Q: What does r2SCAN give for the (100) surface of Cu$_4$Pd$_4$Pt (I4/mmm, No. 139) (t$_{film}$ = 8.0 Å)?
A: The theoretical band gap is 0.00 eV.

Q: What does r2SCAN give for Mg8Zn2S8TeSe (Cm)?
A: The theoretical band gap is 2.17 eV.

Task: estimate the PBEsol result for the (010) surface of ThLi$_2$K$_2$S$_4$ (C2/m, No. 12) (t$_{film}$ = 8.2 Å).
Answer: theoretical band gap 1.44 eV

Task: estimate the HSE06 result for the (100) surface of Ga$_2$Sc$_2$La (I4/mmm, No. 139) (t$_{film}$ = 4.4 Å).
Answer: theoretical band gap 0.00 eV

Task: estimate the HSEsol result for the (110) surface of Zn$_4$Pd$_5$Ta (P4/mmm, No. 123) (t$_{film}$ = 8.0 Å).
Answer: theoretical band gap 0.00 eV

Task: estimate the WC result for the (10-10) surface of Zr$_2$N (P-3m1, No. 164) (t$_{film}$ = 5.6 Å).
Answer: theoretical band gap 0.00 eV

Task: estimate the HSE06 result for Fe$_4$Nb$_2$Zr$_2$As$_3$P (Pm, No. 6).
Answer: theoretical band gap 0.00 eV

Q: What does HSE06 give for the (11-20) surface of Ga$_2$Ni$_2$LaMg (P-3m1, No. 164) (t$_{film}$ = 8.4 Å)?
A: The theoretical band gap is 0.00 eV.

Q: What does SCAN give for A15 Nb3Pt (Pm-3n)?
A: The theoretical band gap is 0.00 eV.
Experimentally, it has a band gap of 0 eV (A15, a metal, no gap).

Task: estimate the MS0 result for RaLi$_2$GeTe$_3$Se (Cm, No. 8).
Answer: theoretical band gap 1.02 eV

Q: What does r2SCAN give for GaMn$_4$Ti (F-43m, No. 216)?
A: The theoretical band gap is 0.00 eV.

Task: estimate the r2SCAN+rVV10 result for the (100) surface of InGa4As2Sb3 (I-4m2) (8.5 Å film).
Answer: theoretical band gap 0.54 eV

Task: estimate the HSE06+D3 result for a sheet of HfTiS2Se2 (Pm) (1 layer).
Answer: theoretical band gap 0.81 eV

Q: What does DD-r2SCANH give for Ruddlesden–Popper PbCs$_2$Cl$_2$I$_2$?
A: The theoretical band gap is 4.31 eV.
In experiments on it, the optical gap is 3.01 eV (diffuse reflectance).

Task: estimate the HSE06 result for BaSnS3 (C2/m).
Answer: theoretical band gap 2.89 eV

Q: What does HISS give for a (111)-oriented film of Pt (about 9 Å thick, with nickel in place of the outermost platinum)?
A: The theoretical band gap is 0.00 eV.

Q: What does HISS give for Sc$_2$Ge$_2$Se$_5$ (Cm, No. 8)?
A: The theoretical band gap is 1.63 eV.

Q: What does HSE06 give for CaIn2Ir4Ge4 (I-42m)?
A: The theoretical band gap is 0.33 eV.

Task: estimate the sX-LDA result for the (110) surface of Rb2PtH6 (Fm-3m) (8.9 Å film).
Answer: theoretical band gap 4.24 eV

Q: What does HSE06 give for the (10-10) surface of MgRh3In2 (P-3m1) (7.7 Å film)?
A: The theoretical band gap is 0.00 eV.

Q: What does HISS give for the (001) surface of Y2GaTe (Cmcm) (10.3 Å film)?
A: The theoretical band gap is 0.00 eV.

Task: estimate the HSE06 result for a (001)-oriented film of AgHf (about 13 Å thick, with tantalum in place of the outermost hafnium).
Answer: theoretical band gap 0.00 eV

Task: estimate the PBE0@PBE result for the (11-20) surface of HgCd$_2$S$_3$ (P3m1, No. 156) (t$_{film}$ = 4.1 Å).
Answer: theoretical band gap 3.36 eV

Task: estimate the WC result for delafossite InAgO$_2$.
Answer: theoretical band gap 0.22 eV
In the lab, it shows a band gap of 2.1 eV (3-layer polytype, powder, diffuse reflectance).